Crystal	Symmetry	System	Functional	V/N [Å³ per atom]	experimental value
simple cubic Ge	Pm-3m	-	PBE	19.9	Ge (Fd-3m): volume = 22.64 Å³/atom (298 K, diffraction)
SrAl2SnO6	I-42m	-	LDA	10.0	-
CuCaP	P63/mmc, hexagonal	-	PBEsol	17.9	-
Ta3NbAl4	I4/mmm	-	PBEsol	16.5	-
Li2IrGa	F-43m	-	r2SCAN	13.2	Li2IrGa (Fm-3m): volume = 13.77 Å³/atom (diffraction)
Ga3Mg	Pm-3m, cubic	-	MACE-MPA-0 (machine-learned potential)	18.7	-
NbW3Se8	P-6m2	-	GFN1-xTB (tight binding)	18.6	-
Al2Sc3N5	I4/mmm, tetragonal	-	optB86b-vdW	10.3	-
Pt	Fm-3m, cubic	-	GFN1-xTB (tight binding)	17.3	volume = 15.08 Å³/atom (diffraction)
wurtzite MgTe	P63mc, hexagonal	-	PBE	34.5	volume = 33.00 Å³/atom (diffraction)
ZnCd3Te4	P-43m, cubic	-	Stillinger-Weber (force field)	32.5	-
NiPt2Co	Cm, monoclinic	under uniaxial strain of -1% in the [100] direction	EAM (force field)	12.7	-